With SevenNet-0+D3(BJ) (machine-learned potential), we obtain for α-quartz germanium dioxide a formation energy per atom of -1.7 eV/atom. In experiments on it, the formation enthalpy is -551 kJ/mol (hexagonal, 298 K). With PBEsol, we obtain for AuAg₇ [Pmm2] an a-axis length of 2.846 Å, a b-axis lattice constant of 4.712 Å, a c lattice constant of 9.956 Å, a ρ_calc of 11.84 g/cm³ and a mean nearest-neighbour (NN) spacing of 2.846 Å. With RPBE, we obtain for LiPb [Fd-3m] (remark: doubtful) an average band velocity magnitude at E_F of 6.453 10⁵ m/s. Calculations on InNbC₂ [P6₃mc] (+1.2% (11-20) biaxial strain) with PBEsol (remark: doubtful) yield a directionally averaged hole effective mass (harmonic mean) of 0.870 m0. With PW91, we obtain for Ba2Ag2CTe [P-6m2] (remark: doubtful: it includes the strain energy of another functional's geometry) a formation energy per atom of -0.1 eV/atom. With PBE, we obtain for WTi3Si4 [Pmm2] (+0.5% biaxial strain in the (001) plane) an a-axis length of 3.026 Å, a b-axis lattice constant of 8.197 Å, a c lattice constant of 4.837 Å, a ρ_calc of 6.088 g/cm³, a mean nearest-neighbour (NN) spacing of 2.635 Å and a minimum first-shell coordination distance d_min of Ti of 2.627 Å. With PBE, we obtain for antifluorite potassium selenide a volume per atom of 38 A^3/atom. Measurements on it find a volume of 37.69 Å³/atom (diffraction). With HSE06, we obtain for ZrHfN2 [P4/mmm] a theoretical band gap of 0.0 eV. With LDA (VWN), we obtain for Ni₄Al₂BiSb [Pm] (uniaxial strain ε = +1% along [001]) a theoretical band gap of 0.0 eV. With LDA, we obtain for MgSc2S4 [Fd-3m] (started as I41/amd) a formation energy per atom of -1.9 eV/atom. Calculations on BaPbZrHfO6 [Pmmm] with PBE (remark: doubtful) yield a directionally averaged hole effective mass (harmonic mean) of 1.652 m0. With PBE, we obtain for Nb5C2N3 [R-3m] (+3% biaxial strain in the (10-10) plane, other dimensions held) (remark: doubtful) a DOS within ~0.2 eV of E_F of 0.429 states/eV per atom. With PBEsol, we obtain for a two-dimensional (2D) nanosheet of lead selenide (keeping the SnSe lattice) an electron affinity χ of 3.1 eV. Calculations on copper scandium oxide [P6₃/mmc] (keeping the CuInO₂ lattice) with LDA yield a Hill-averaged shear modulus G_H of 52.46 GPa, a polycrystalline Young's modulus (Hill) of 136.3 GPa, a single-crystal elastic constant C11 of 178.3 GPa, a single-crystal elastic constant C12 of 46.93 GPa and a single-crystal elastic constant C13 of 72.44 GPa. Calculations on ordered Sc₀.₆Al₀.₄N [C2/m] ((100) plane strained biaxially by +3%, remaining dimensions unchanged) with r2SCAN yield a directionally averaged hole effective mass (harmonic mean) of 0.452 m0, an energy relative to the unstrained structure of 28.99 meV atom⁻¹ and a mean in-plane stress (negative in compression) of 14.47 GPa. Calculations on HfRu2N3 [P-3m1] with SevenNet-0 (machine-learned potential) (remark: doubtful: it relaxed to a cell whose proportions differ from the given one's by over 8%) yield a volume per atom of 11 A^3/atom. Calculations on WS2 [P63/mmc] with MS2 yield an electron effective mass of 0.51 m0. With r²SCAN+rVV10, we obtain for PtPd₃GeSi₃ [Pm] a volume per atom of 15 A^3/atom. With r²SCAN+SOC, we obtain for LiBiTi₂O₆ [R3] a directionally averaged hole effective mass (harmonic mean) of 2.210 m0. Calculations on CdZnSeTe [Pmm2] (-0.8% (100) biaxial strain) with SevenNet-l3i5+D3(BJ) (machine-learned potential) (remark: without LO-TO splitting) yield an ω_max(Γ) of 196 cm⁻¹. With LDA, we obtain for PbCd₃Se₄ [Cm] a theoretical min. direct gap of 1.363 eV. With HSE06, we obtain for a two-dimensional (2D) nanosheet of platinum disulfide an E_vac − E_VBM of 7.0 eV. Calculations on Ti₈Al₂C₃N₃ [P3m1] with LDA yield a DOS within ~0.4 eV of E_F of 0.440 states/eV per atom. With r2SCAN, we obtain for Ni₄CuAl₅ [P4/m] a volume per atom of 12 A^3/atom.